Calculated properties

Au2P3 (space group C2/m, no. 12), at 4.5 GPa by PET-OMat-S (machine-learned potential) -> volume 18.4 A^3/atom; vs lab value: Au2P3 (C2/m) at ambient pressure: volume = 18.77 Å³/atom (diffraction)
Ca2ZrTiO6 (space group P4/mmm, no. 123) by DFT-PBE -> ΔE_f -3.10 eV/atom